Simulation summary

| Formula | Symmetry | Method | Volume [Å³/atom] | experiment |
|---|---|---|---|---|
| TlAcO3 | P2_1/m, No. 11 | hybrid DFT (HSE06) | 19.3 | - |
| Li2Ti2O5 | Ccc2, No. 37 | hybrid DFT (HSE06) | 13.8 | - |
| La4Sb2Te | I-42d, No. 122 | revTPSS | 31.9 | - |
| SrY2O2 | I4/mmm, No. 139 | DFT-PBEsol | 27.0 | - |
| Ba2InSbSe5 | Cmc2_1, No. 36 | hybrid DFT (HSE06) | 30.5 | volume 29.56 Å³/atom (153 K, diffraction) |
| L12 YPt3 | Pm-3m | DFT (r2SCAN) | 17.2 | volume 16.93 Å³/atom (diffraction) |
| La3ZrSb5 | P63/mcm | r2SCAN+rVV10 | 28.5 | - |
| Sc2WC2 | C2/m, No. 12 | DFT (r2SCAN) | 13.8 | - |
| Y5BeS4 | I4/m | DFT (r2SCAN) | 21.5 | - |
| MgCdZn2Te4 | I-4, No. 82 | DFT (r2SCAN) | 31.4 | - |
| HoCoSi2 | Cmcm, No. 63 | DFT (r2SCAN) | 15.8 | volume 15.36 Å³/atom (diffraction) |
| SrMg14ZnO16 | P4/mmm | hybrid DFT (HSE06) | 9.9 | - |
| Ge2Te3 | R-3m, No. 166 | vdW-DF-cx | 26.6 | - |
| Hf3AlN | Cmcm, No. 63 | DFT (r2SCAN) | 16.6 | - |
| NiV4(PO4)6 | P-1, No. 2 | r2SCAN+U | 11.4 | - |
| LiCu2O2 | Pnma, No. 62 | DFT (r2SCAN) | 10.0 | - |
| Ca2Pd2Bi | Fdd2, No. 43 | DFT (r2SCAN) | 23.9 | - |
| HfNb5C4 | C2/m, No. 12 | DFT (r2SCAN) | 13.4 | - |
| Pd6Ag3Te | P2/m, No. 10 | DFT (r2SCAN) | 16.3 | - |
| HgCdTeS | R3m | HSE06+D3 | 28.9 | - |
| Ag2CdSnSeS3 | Pc, No. 7 | r2SCAN+rVV10 | 25.0 | - |
| BiSb2Te3 | P-3m1, No. 164 | rev-vdW-DF2 | 33.3 | - |
| CuInSeS | I2_12_12_1, No. 24 | r2SCAN+rVV10 | 22.5 | - |
| Ti4AlC2 | Cmcm, No. 63 | DFT-PBEsol | 12.9 | - |
| ordered AlSb0.75P0.25 | I-42m, No. 121 | r2SCAN+rVV10 | 26.7 | - |
| Pt7Sb | Fm-3m, No. 225 | DFT (r2SCAN) | 15.9 | - |
| Ac(CN2)Cl | P2_1/m, No. 11 | hybrid DFT (HSE06) | 17.4 | - |
| Ruddlesden-Popper Ba2SnO4 | I4/mmm | hybrid DFT (HSE06) | 16.3 | volume 16.17 Å³/atom (diffraction) |
| 2H-CuAlO2 | P6_3/mmc, No. 194 | r2SCAN0 | 9.8 | volume 9.99 Å³/atom (diffraction) |
| Li2Sr3Nb4O13 | I4/mmm | DFT (r2SCAN) | 12.4 | - |
| Nd5Mg | R32 | r2SCAN+rVV10 | 32.5 | - |
| SrP | P-62m, No. 189 | HSE06+D3 | 26.9 | volume 28.14 Å³/atom (diffraction) |